Computed values

With r2SCAN+rVV10, we obtain for CrSBr in Pmmn, orthorhombic (P = 6 GPa) a V/N of 19.3 Å^3/atom. With GGA-PBEsol, we obtain for Cr2BiTlO6 in Pmm2, orthorhombic a V/N of 12.7 Å^3/atom. With PET-MAD-S 1.6 (machine-learned potential), we obtain for Al2Ni in P-3m1, trigonal a V/N of 13.5 Å^3/atom. Calculations on Ta2CP in P6_3/mmc, hexagonal with GGA-PBEsol yield a V/N of 13.2 Å^3/atom. In experiments on NaNbO3 (Pm-3m), the volume is 12.24 Å³/atom (diffraction). With GGA-PBE, we obtain for NaNbO3 in Pm-3m a V/N of 12.6 Å^3/atom. Calculations on InSc5N6 in P-3m1, trigonal with r²SCAN yield a V/N of 11.6 Å^3/atom. With DFT-LDA, we obtain for RbMnTe2 in I-4m2 (+1.5% biaxial strain in the (001) plane) a V/N of 31.3 Å^3/atom. With PET-MAD-S 1.6 (machine-learned potential), we obtain for Au3KS2 in C2/m, monoclinic a V/N of 26.7 Å^3/atom. Experiment gives SnPbO3 (Fd-3m) a volume of 15.39 Å³/atom (diffraction). Calculations on cubic perovskite SnPbO3 with r²SCAN yield a V/N of 13.5 Å^3/atom. With rev-vdW-DF2, we obtain for Si5C7 in Amm2 (at 1.5 GPa) a V/N of 12.6 Å^3/atom. In the lab, CoSe (P63/mmc) shows a volume of 15.12 Å³/atom (diffraction). Calculations on CoSe in P63/mmc with GGA-PBEsol yield a V/N of 13.9 Å^3/atom. Calculations on TaFeCa2O6 in P4/mmm, tetragonal with GGA-PBE yield a V/N of 12.2 Å^3/atom. With PBE+D3(BJ), we obtain for TiCaO2I2 in P4mm, tetragonal (P = 2 GPa) a V/N of 19.6 Å^3/atom. Calculations on BiNaS2 in R-3m, rhombohedral with GGA-PBE yield a V/N of 24.6 Å^3/atom. Measurements on unstrained MnSe (P63mc) find a volume of 24.70 Å³/atom (diffraction). Calculations on MnSe in I-4m2, tetragonal (ε_biax = +1% in the (110) plane) with GGA-PBE yield a V/N of 24.6 Å^3/atom. With GFN1-xTB (tight binding), we obtain for GaIn3P3As in R3m, rhombohedral (ε_biax = +2% in the (0001) plane) a V/N of 26.2 Å^3/atom. Measurements on Se (P3121) find a volume of 26.10 Å³/atom (diffraction). With PET-MAD-S 1.6+D3(BJ) (machine-learned potential), we obtain for trigonal Se in P3121 a V/N of 27.6 Å^3/atom. Calculations on Fe2BaP2O8 in P-1, triclinic (ε_[010] = +0.8%, uniaxial) with r²SCAN (remark: doubtful: the cell's symmetry or starting geometry may have kept it from a lower structure) yield a V/N of 12.3 Å^3/atom. With PET-OMAD-S+D3(BJ) (machine-learned potential), we obtain for Sc6AlN7 in R-3m a V/N of 10.5 Å^3/atom. Calculations on Ti2SrBaO6 in P4/mmm, tetragonal with GGA-PBEsol yield a V/N of 12.2 Å^3/atom. Calculations on CuGaTi2O6 in P4/mmm with GGA-PBE yield a V/N of 11.4 Å^3/atom. Experiment gives Sc2O3 (Ia-3) a volume of 11.96 Å³/atom (diffraction). With rigid-ion Morse (force field), we obtain for Sc2O3 in R3m, rhombohedral a V/N of 12.7 Å^3/atom. Calculations on pyrochlore Sn2Bi2O7 with DFT-LDA yield a V/N of 13.3 Å^3/atom. With MACE-MPA-0 (machine-learned potential), we obtain for Co3IrSi4 in R3, rhombohedral a V/N of 11.5 Å^3/atom. As measured, unstrained K2Se (Fm-3m) has a volume of 37.69 Å³/atom (diffraction). Calculations on antifluorite K2Se (ε_biax = +1.5% in the (001) plane) with DFT-LDA yield a V/N of 35.4 Å^3/atom. When LaOCl (P4/nmm) is measured, the volume is 19.47 Å³/atom (293 K, diffraction). With PET-OMat-S (machine-learned potential), we obtain for LaOCl in P4/nmm, tetragonal a V/N of 19.9 Å^3/atom. Experiment gives YRh (Pm-3m) at ambient pressure a volume of 19.77 Å³/atom (diffraction). Calculations on B2 YRh in Pm-3m (at 4 GPa) with DFT-LDA yield a V/N of 18.3 Å^3/atom. As measured, unstrained Mg3P2 (Pn-3m) has a volume of 20.75 Å³/atom (diffraction). With PET-OMat-S (machine-learned potential), we obtain for Mg3P2 in P-3m1, trigonal (ε_biax = +1% in the (0001) plane) a V/N of 19.9 Å^3/atom. Calculations on SnPbSeTe in R3m, rhombohedral (P = 2 GPa) with GGA-PBE yield a V/N of 30.5 Å^3/atom. With CHGNet 0.3.0 (machine-learned potential), we obtain for HfTiO4 in P4/mmm a V/N of 10.2 Å^3/atom. When unstrained KSrVO4 (Pnma) is measured, the volume is 15.30 Å³/atom (diffraction). Calculations on KSrVO4 in Pnma (-3% biaxial strain in the (100) plane) with GGA-PBE yield a V/N of 15.4 Å^3/atom. With GGA-PBEsol, we obtain for AlScGaInO6 in R3, rhombohedral a V/N of 10.6 Å^3/atom.